Simulation summary

CuScSe2 (1 1 0) surface in I-42d, 8.0 Å film by DFT (PBEsol) → average nearest-neighbor distance 2.398 Å, slab thickness d between the centres of the outermost atoms 5.700 Å, min. internuclear distance 2.328 Å
In2PSb in R3m, (11-20) surface, 4.4 Å film by DFT (PBEsol) → calculated energy band gap 1.45 eV
CrBr2Cl, 2D form by r2SCAN meta-GGA → maximum atom-resolved spin moment 2.802 μ_B
Th2S3-type titanium sesquioxide (1 0 0) surface in Pnma, 15.8 Å film by DFT (PBE) → work function φ 4.66 eV [expt.: Ti2O3 (R-3c): work function = 3.9 eV (single crystal, (10-12) face, UHV cleaved)]
hexagonal close-packed lutecium (0001) surface, 21.9 Å film by DFT (PBE) → DOS within ~0.2 eV of EF 2.058 states/eV per atom
LaNiBN (1 0 0) surface in P4/nmm, 7.5 Å film by r2SCAN meta-GGA (remark: doubtful: it includes the strain energy of another functional's geometry) → surface energy σ 1.67 J/m^2
tungsten disulphide in P6_3/mmc, 2D form, 2 layers by DFT (PBE) → electron affinity (EA) 3.73 eV [expt.: WS2 (R3m): electron affinity = 3.62 eV (film, 1 layer, inverse photoemission with UPS)]
RuGe in Pm-3m, (110) surface, 12.7 Å film by optB88-vdW → work function φ 5.08 eV
HfSiC2 in R3m, (11-20) surface, 4.9 Å film by DFT (PBEsol) → surface energy σ 1.95 J/m^2
MoRu3 (0001) surface in P6_3/mmc, 12.9 Å film by DFT (PBE) → surface energy σ 2.39 J/m^2
In2Ga3As5 in C2 by DFT-LDA → mean atomic volume 24.5 Å^3/atom
W2SeTe3 in C2/m, 2D form, 2 layers by DFT (PBEsol) → ionization potential 4.83 eV
Mg3ZnSn2Si2O12 in R3 by DFT (PBEsol) → mean atomic volume 10.1 Å^3/atom
Ga3AlN4 in Pm by DFT-LDA → mean atomic volume 11.0 Å^3/atom
Au4Br3Cl in Imm2 by DFT (PBEsol) → hole eff. mass (directional harmonic avg.) 0.377 m0, max. Γ phonon freq. (computed cell) 316.2 1/cm, AuCl–AuBr mixing energy (I41/amd endmembers as reference) 0.163 meV per atom
lanthanum dodecaboride (0 0 1) surface in Fm-3m, 3.8 Å film by PBE+D3 → work function φ 5.04 eV
HfSnS4 in P2/m by r²SCAN+D3(BJ) → calculated density 5.146 g/cm³, average nearest-neighbor distance 2.544 Å, average distance between Hf and its 6 nearest neighbours 2.555 Å, average distance between Sn and its 6 nearest neighbours 2.569 Å
Mg2CdZnTe2O2 in Pm by SevenNet-0 (machine-learned potential) (remark: doubtful: it relaxed to a cell whose proportions differ from the given one's by over 8%) → ΔHf -1.15 eV/atom
PbGe in F-43m, neutral Pb vacancy (V_{Pb}), 32-atom cell, Pb-rich by MACE-MPA-0 (machine-learned potential) → energy of formation 0.01 eV
AlIn5PNAs3Sb in P1 by PET-MAD-S 1.6 (machine-learned potential) → mean atomic volume 25.4 Å^3/atom
TaMoN2 (10-10) surface in P-3m1, 7.5 Å film by DFT (PBEsol) → average nearest-neighbor distance 2.121 Å, slab thickness d between the centres of the outermost atoms 6.223 Å, min. internuclear distance 2.087 Å
Nb2VSi6 in C222 by DFT (PBEsol) → DOS within ~0.2 eV of EF 0.446 states/eV per atom, Voigt–Reuss–Hill shear modulus 147.9 GPa, Young's modulus E in the Hill approximation 350.6 GPa
calcium acetylide-II in C2/c by DFT (PBEsol) → ΔHf 0.07 eV/atom [expt.: CaC2 (C11, I4/mmm): formation enthalpy = -59.8 kJ/mol (298 K)]
Hf2ZrTiO8 in I-42m, neutral interstitial O (O_{i}), 24-atom cell, from the pure elements by vdW-DF2 (remark: doubtful: it includes the strain energy of another functional's geometry) → energy of formation 2.45 eV